Calculated properties

When BaMgAg2Si (I-4m2) is calculated with PBEsol, the basal-plane resistivity scaling figure of merit (ρ_0λ) is 20.51 10⁻¹⁶ Ω m², the ρλ along the c-axis is 31.32 10⁻¹⁶ Ω m², the ν_VRH is 0.349, the longitudinal acoustic velocity (polycrystalline average) is 3.723 km s⁻¹, the S-wave velocity of the polycrystalline material is 1.792 km s⁻¹ and the θ_D^el is 211.0 K. We ran PBEsol on RbSr2O6At (R-3) and found that its electron effective mass m* is 0.67 m0. When IrCuZnAl (I-4m2) is calculated with HSE06, the θ_D^el is 273.8 K. We ran HSE06 on 15R-SiC (+1.6% [11-20] uniaxial strain) and found that its mean transverse strain ε_trans is -0.235 %. We ran PBEsol on Ba2SrLa3Ca6 (I4mm) and found that its average volume per atom is 42 Å3/atom. When Ga2Al3Sb5 (R3m) is calculated with PBEsol, the lowest zone-center optical phonon frequency (negative if imaginary) is 33.96 cm^-1, the directionally averaged lattice thermal conductivity κ_L at room temperature is 27.00 W m⁻¹ K⁻¹, the κ_lat ⊥ c at room temperature is 29.50 W m⁻¹ K⁻¹, the lattice thermal conductivity parallel to c (300 K) is 21.98 W m⁻¹ K⁻¹ and the κ_l,avg (300 K, no isotope scattering) is 27.46 W m⁻¹ K⁻¹. We ran r²SCAN on YRhInGa4 (P4/mmm) and found that its resistivity ρ at 300 K is 15 micro-ohm cm. We ran MACE-MPA-0 (machine-learned potential) on SrLaNb2O6 (I-42m) and found that its enthalpy of formation is -2.9 eV/atom. When In2PSb (C2/m) is calculated with LDA, the bulk modulus K is 70 GPa. We ran optB88-vdW on Ti4AuIn3 (P4/mmm) and found that its enthalpy of formation is -0.2 eV/atom. When KAuICl (R3m) is calculated with PBEsol, the orientationally averaged effective hole mass (harmonic average) is 1.501 m0, the C11 is 8.51 GPa, the C12 is 6.79 GPa, the C13 is 8.48 GPa and the C33 is 21.38 GPa. When PdB (Cmcm) is calculated with HISS, the lowest zone-center optical phonon frequency (negative if imaginary) is 169.2 cm^-1. We ran PBEsol on SrIrRhO6 (P312) and found that its S-wave velocity of the polycrystalline material is 2.389 km s⁻¹ and its θ_D^el is 334.1 K. When RbTe (Pbam) is calculated with HSE06, the calculated direct gap E_g,dir is 1.721 eV. We ran PET-OMAD-S (machine-learned potential) on Al (Cmcm) and found that its lowest zone-center optical phonon frequency (negative if imaginary) is 164.3 cm^-1. When Zn2InGa3O8 (R-3m) is calculated with PBEsol, the average volume per atom is 11 Å3/atom. When Y3Zn2CdIn6 (C2/m) is calculated with SOGGA11, the average volume per atom is 24 Å3/atom. We ran DD-r2SCANH on AgNCO (Cmcm) and found that its calculated band-gap energy is 4.7 eV. In the lab, AgNCO (Cmcm) shows an optical gap of 4.0 eV (optical). When YPd2Al3 (P6/mmm) (+3% biaxial strain in the (10-10) plane) is calculated with HSE06, the lowest zone-center optical phonon frequency (negative if imaginary) is 114.0 cm^-1. When Zr3CN2 (P-3m1) is calculated with PBEsol, the C33 is 445.2 GPa, the C44 is 190.1 GPa, the direction-averaged Drude plasma frequency is 7.210 eV, the basal-plane Drude plasma energy ħω_p is 7.211 eV, the ħω_p,c is 7.207 eV and the direction-averaged ρλ is 8.653 10⁻¹⁶ Ω m². We ran HISS on Rb2GaF5 (P4/mmm) and found that its lowest zone-center optical phonon frequency (negative if imaginary) is 59.31 cm^-1. When Ag2AsS3 (Imm2) is calculated with HSE06 (remark: doubtful: it relaxed to a cell whose proportions differ from the given one's by over 8%), the lowest zone-center optical phonon frequency (negative if imaginary) is 40.92 cm^-1. When Ti2AlAg (P4/mmm) is calculated with AM05, the enthalpy of formation is -0.2 eV/atom. We ran PBEsol on CoB (Pnma) (-1.6% isotropic strain within the (001) plane) and found that its DOS within ~0.2 eV of E_F is 0.177 states/eV per atom, its E_strain is 6.613 meV per atom and its ⟨σ_∥⟩ (tension positive) is -9.077 GPa.